1. Au3PO4 (space group P-43m): vdW-DF2 V/N 16.6 Å³/atom
2. Nb6C5N (space group P-31m), (0001)-plane biaxial strain: -1%: PBEsol V/N 10.7 Å³/atom
3. CaTe2O5 (space group C2/c): r2SCAN V/N 16.5 Å³/atom; vs measured: CaTe2O5 (P21/c): volume = 16.87 Å³/atom (293 K, diffraction)
4. ZrSi3S8 (space group P2/m): rVV10 V/N 19.8 Å³/atom
5. LiLuNiGe (space group F-43m): MACE-MPA-0 (machine-learned potential) V/N 15.0 Å³/atom
6. Hf3VO8 (space group Pm): PBEsol V/N 19.1 Å³/atom
7. ordered In0.6Al0.4Sb0.6As0.4 (space group Cm), at p = 2 GPa: HSE06 V/N 28.7 Å³/atom
8. WNi5PtCu5 (space group Cm), at 10 GPa: PBEsol V/N 11.1 Å³/atom